trigonal Cu2NiCo (P3m1) by DFT-LDA => net spin moment 0.52 Bohr magnetons per atom
RuFe2 (Fmmm) by DFT (PBEsol) => net spin moment 1.91 Bohr magnetons per atom
Heusler SnCo2Ti (Fm-3m) by LDA (VWN) => net spin moment 0.45 Bohr magnetons per atom; vs experiment: saturation moment per atom 0.49 μB (full Heusler)
hexagonal Mn2SrBaO6 (P-6m2), SL with (m, n) = (1, 1) by hybrid DFT (HSE06) => net spin moment 0.60 Bohr magnetons per atom
trigonal MoVSSeTe2 (P3m1), SL with (m, n) = (2, 2) by hybrid DFT (HSE06) => net spin moment 0.17 Bohr magnetons per atom
rhombohedral FeMnC2O6 (R32), SL with (m, n) = (2, 2) by WC (remark: not the ground state; doubtful: the run may have ended in a false, metastable or unconverged electronic or spin state) => net spin moment 0.58 Bohr magnetons per atom
tetragonal Cu2AgCo (I4/mmm) by DFT (PBEsol) (remark: not the ground state) => net spin moment 0.37 Bohr magnetons per atom
orthorhombic PtMnTe2 (Pmma) by DFT (r2SCAN) => net spin moment 0.91 Bohr magnetons per atom
monoclinic Cu4Ni2IrCo (Pm), SL with (m, n) = (1, 1) by DFT-LDA => net spin moment 0.32 Bohr magnetons per atom
tetragonal RhCoFe2N (P4/mmm), SL with (m, n) = (1, 1) by DFT (PBEsol) => net spin moment 1.43 Bohr magnetons per atom
V3Mn3SnPb (P-6m2), 1 + 1 superlattice by PW91 => net spin moment 0.34 Bohr magnetons per atom
VS2, ultrathin sheet, two monolayers stacked with a 180° twist, sulfur above sulfur by DFT-LDA => net spin moment 0.00 Bohr magnetons per atom
monoclinic SnVSe4 (P2/m) by PBE+D3(BJ) => net spin moment 0.13 Bohr magnetons per atom
monoclinic MnSSe (P2/m) by hybrid DFT (HSE06) => net spin moment 1.00 Bohr magnetons per atom
orthorhombic NiCoFe (Pmm2), SL with (m, n) = (1, 1) by WC => net spin moment 1.57 Bohr magnetons per atom; vs experiment: Fe0.333Co0.333Ni0.333 (alloy, Fm-3m): saturation moment per atom 1.702 μB (5 K, SQUID magnetometry)
rhombohedral RuCoO3 (R3c) by DFT (r2SCAN) (remark: not the ground state) => net spin moment 1.00 Bohr magnetons per atom
rhombohedral Ru2CoMnO6 (R3), SL with (m, n) = (1, 1) by WC (remark: not the ground state) => net spin moment 0.53 Bohr magnetons per atom
tetragonal Pt3Co3Mo2 (P-4m2) by DFT (r2SCAN) => net spin moment 0.71 Bohr magnetons per atom
tetragonal CuCoTi2 (P4/nmm) by DFT (PBE) => net spin moment 0.27 Bohr magnetons per atom
ZrAlFe4 (F-43m), 1 + 1 superlattice by DFT (PBE) => net spin moment 0.99 Bohr magnetons per atom
monoclinic Ni4PtCuFe2 (P2/m), SL with (m, n) = (2, 2) by RPBE => net spin moment 1.09 Bohr magnetons per atom
MnBi2Te4, sheet, two layers, turned 180°, Te over Te by vdW-DF-cx => net spin moment 0.71 Bohr magnetons per atom
orthorhombic NiPt2Co (Pmmm) by DFT (PBEsol) => net spin moment 0.80 Bohr magnetons per atom
hexagonal FeNi (P-6m2) by PW91 => net spin moment 1.57 Bohr magnetons per atom; vs experiment: Fe0.5Ni0.5 (alloy, Fm-3m): saturation moment per atom 1.69 μB (experimental value quoted from Swartzendruber et al.)
monoclinic NiCoFe2B4 (Pm), SL with (m, n) = (1, 1) by DFT (r2SCAN) (remark: doubtful) => net spin moment 0.29 Bohr magnetons per atom
tetragonal Al2Fe4WV (P4/mmm), SL with (m, n) = (1, 1) by DFT (PBEsol) => net spin moment 0.09 Bohr magnetons per atom
hexagonal PtNi3FeY (P-6m2) by DFT (r2SCAN) => net spin moment 0.73 Bohr magnetons per atom
tetragonal MnCo2Fe (P4/mmm) by DFT (PBE) => net spin moment 0.68 Bohr magnetons per atom
tetragonal Cu4PtNiCo2 (P4mm), SL with (m, n) = (2, 2) by DFT (PBE) => net spin moment 0.49 Bohr magnetons per atom
hexagonal NiMnGe by DFT (PBE) => net spin moment 0.96 Bohr magnetons per atom
double perovskite WMnBa2O6 (Fm-3m) by DFT (PBEsol) => net spin moment 0.50 Bohr magnetons per atom
tetragonal Fe2CaSrO4 (P4/mmm), SL with (m, n) = (1, 1) by DFT (PBEsol) => net spin moment 0.73 Bohr magnetons per atom